[r²SCAN] farringtonite Mg3(PO4)2 [P21/c]: mass per unit volume = 2.77 g/cc, formation energy with respect to competing phases = -53 meV per atom, crystal binding energy relative to isolated atoms = 5.51 eV/atom; vs experiment: density = 2.76 g/cm³ (farringtonite, calculated X-ray density)
[HSE] iseite (Mn2Mo3O8): maximum local magnetic moment = 4.20 μ_B, magnetization = 0.00 T, energy by which FM order is favored over the best competing order = -22 meV per magnetic atom; vs experiment: ordered moment = 4.2 μB (for Mn, 2 K, neutron powder diffraction)
[r²SCAN] Mn3Ga2Al2 [C2/m]: V/N = 14.1 Å³/atom
[r²SCAN] Ni5O6 [C2/m]: B_0 = 171 GPa
[r²SCAN] Zr2CN(10-14) surface [R-3m]: vacuum work function = 2.76 eV
[RPBE] Li2CuGa2(01-15) surface [R-3m] (remark: on (01−15), C next to Ga and Li, O to Li): dissociative adsorption barrier of gas-phase CO (RPBE) = 0.70 eV, RPBE activation energy for CO* dissociation = 1.01 eV, transition-state energy E_TS for dissociative adsorption of CO with the RPBE functional = 0.70 eV
[r²SCAN, against HSE06's band edges] monoclinic AlNbO4 [C2/m], Mn atom occupying an Al lattice site (Mn_Al): position of the defect's donor level below E_CBM = 2.04 eV, E_A − E_V = 4.05 eV, depth of the deepest CTL from the closest band edge = 2.04 eV
[r²SCAN] Ta2Mn(102) surface [I4/mmm], no spin: γ_surf = 3.12 J/m2